DFT results

compound; symmetry; system; method; cell volume per atom [Å³ per atom]; expt.
NiSi2; Fm-3m; -1.5% uniaxial strain along [001]; r2SCAN meta-GGA; 13.0; unstrained NiSi2 (Fm-3m): volume 13.17 Å³/atom (diffraction)